Simulation summary

formula  symmetry  system  functional  remark  result  observed
Ti2Pt2PbSi  #160  -  HSE06  -  calculated energy gap 1.09 eV  -
V3S2  #139  at 3 GPa  rVV10  without LO-TO splitting  top zone-centre optical mode 398 cm⁻¹  -
YCuAl5  #123  -  r2SCAN  without LO-TO splitting  top zone-centre optical mode 345 cm⁻¹  -
Mg3Cu2In  #123  -  PBEsol  -  ΔE_f -0.08 eV per atom  -
CaB2O4  Cccm  -  HSE06  -  ΔE_f -2.73 eV per atom  CaB2O4 (orthorhombic, Pbcn): formation enthalpy = -2031 kJ/mol
GaBiTeSe  #8  -  HISS  -  average electron effective mass 0.31 m_e  -
Sr3CaMg2  P4/mmm  -  r2SCAN  -  D(E) averaged from about 0.2 eV below to about 0.2 eV above E_F 0.940 states/eV per atom; directionally averaged bare plasma frequency 3.617 eV; intraband plasma frequency ω_p (E ∥ ab) 3.775 eV; direction-averaged ρλ 18.55 10⁻¹⁶ Ω m²; bulk resistivity × MFP, basal plane 17.67 10⁻¹⁶ Ω m²; ρ_0λ along c 20.60 10⁻¹⁶ Ω m²  -
Cd3Zn3S2Se4  #156  -  r2SCAN  without LO-TO splitting  top zone-centre optical mode 320 cm⁻¹  -
AgZnGaAl2  #107  -  PBEsol  without LO-TO splitting  top zone-centre optical mode 320 cm⁻¹  -
Mg2SeTe  P3m1  -1.5% biaxial strain in the (0001) plane  HSE06  -  calculated energy gap 2.58 eV  -
CdHgMg5S7  R3m  -  r2SCAN  -  average electron effective mass 0.27 m_e  -
NiGe3Se2Te2  Cm  on the lattice of SnGe3Se2Te2  r2SCAN  without LO-TO splitting  top zone-centre optical mode 228 cm⁻¹  -
beta-SbO2  -  -  MACE-MPA-0 (machine-learned potential)  -  volume per atom 13.8 Å^3/atom  volume = 12.66 Å³/atom (diffraction)
WTiMo2Te8  Pmm2  -  PBEsol  doubtful: it includes the strain energy of another functional's geometry  ΔE_f -0.21 eV per atom  -
SrMgSe2  #166  -  HSE06  -  calculated energy gap 3.20 eV  -
Y4Ru3Pd  #123  -  r2SCAN  -  volume per atom 19.9 Å^3/atom  -
Pb4Se3Te  Cmmm  -  r2SCAN  -  volume per atom 30.8 Å^3/atom  -
InSbS3  #31  -  r2SCAN+rVV10  -  volume per atom 24.6 Å^3/atom  -
SrCu4P2  #166  -  PET-OMat-S (machine-learned potential)  -  lowest zone-center optical phonon frequency (negative if imaginary) 78.50 cm⁻¹  -
CdHg3Te4  #160  at 2 GPa  PET-MAD-S 1.6 (machine-learned potential)  -  lowest zone-center optical phonon frequency (negative if imaginary) 14.48 cm⁻¹  -
SnPbSe2  #186  -  DD-r2SCANH  -  calculated energy gap 1.01 eV  -
LaRh2Si2N  I4/mmm  +4.5% biaxial strain in the (100) plane, other dimensions held  OFR2  -  D(E) averaged from about 0.2 eV below to about 0.2 eV above E_F 0.413 states/eV per atom; elastic strain energy 73.03 meV per atom; ⟨σ_∥⟩ (tension positive) 15.06 GPa  -
W3Ir5  #38  -  HSE06  -  compression modulus 386 GPa  -
SrCaMgP2  Cmc21  -  PBEsol  -  m_h* (harmonic average over directions) 0.433 m_e; G_Hill 32.00 GPa; Hill-averaged Young's modulus 78.56 GPa; polycrystalline Poisson's ratio ν (Hill average) 0.228; isotropic aggregate V_P 5.557 km/s  -